Simulation summary

GGA-PBEsol gives fcc lanthanum metal (remark: doubtful) a resistivity ρ at 300 K of 91.5 μΩ cm. In experiments on it, the resistivity is 65 μΩ cm (fcc, 273.15 K, ideal resistivity, impurity part subtracted). GGA-PBEsol gives B2 TiRu [Pm-3m] (+3% biaxial strain in the (110) plane) a resistivity ρ at 300 K of 6.1 μΩ cm. GGA-PBEsol gives rock-salt scandium monoantimonide a resistivity ρ at 300 K of 15.3 μΩ cm. GGA-PBEsol gives hexagonal close-packed yttrium a resistivity ρ at 300 K of 49.6 μΩ cm. Measurements on it find a resistivity of 59.6 μΩ cm (polycrystal, 295 K, handbook value). GGA-PBEsol gives fluorite-type PtSn₂ (-3% [111] uniaxial strain) a resistivity ρ at 300 K of 11.9 μΩ cm. GGA-PBEsol predicts that TiAgGa₂ [P4/mmm] has a resistivity ρ at 300 K of 14.6 μΩ cm. r²SCAN predicts that bcc vanadium metal (under 8 GPa) (remark: doubtful) has a resistivity ρ at 300 K of 25.8 μΩ cm. In experiments on V (bcc, Im-3m) at ambient pressure, the resistivity is 20 μΩ cm (298 K). r²SCAN predicts that L12 Ni3Ge [Pm-3m] (remark: doubtful) has a resistivity ρ at 300 K of 38.4 μΩ cm. GGA-PBEsol predicts that tetragonal diplatinum silicide (+1.5% [100] uniaxial strain) has a resistivity ρ at 300 K of 4.4 μΩ cm. When Pt2Si (I4/mmm) is measured, the resistivity is 35.2 μΩ cm (film, 295 K, four-point probe). GGA-PBEsol predicts that D022 titanium trialuminide [I4/mmm] (under 9 GPa) has a resistivity ρ at 300 K of 8.1 μΩ cm. Measurements on TiAl3 (I4/mmm) find a resistivity of 20 μΩ cm (film, approximate value). r²SCAN predicts that hcp elemental cadmium (+0.8% [0001] uniaxial strain) has a resistivity ρ at 300 K of 15.9 μΩ cm. When unstrained Cd (hcp, P63/mmc) is measured, the resistivity is 7.4 μΩ cm. r²SCAN predicts that AlB2-type YB2 [P6/mmm] (+1.5% biaxial strain in the (10-10) plane) has a resistivity ρ at 300 K of 15.8 μΩ cm. Experimentally, unstrained YB2 (P6/mmm) has a resistivity of 39 μΩ cm (300 K). GGA-PBEsol gives yttrium hypocarbide [R3̄m] (-2% biaxial strain parallel to (0001)) a resistivity ρ at 300 K of 41.3 μΩ cm. Measurements on unstrained Y2C (R-3m) find a resistivity of 217 μΩ cm (polycrystal, 300 K). r²SCAN gives IrCu [P6̄m2] a resistivity ρ at 300 K of 23.0 μΩ cm. GGA-PBEsol gives NiB [Cmcm] (at 6 GPa) a resistivity ρ at 300 K of 9.4 μΩ cm. Experiment gives NiB (Cmcm) at ambient pressure a resistivity of 50 μΩ cm (298 K). GGA-PBEsol gives TaWN [P3m1] a resistivity ρ at 300 K of 35.4 μΩ cm.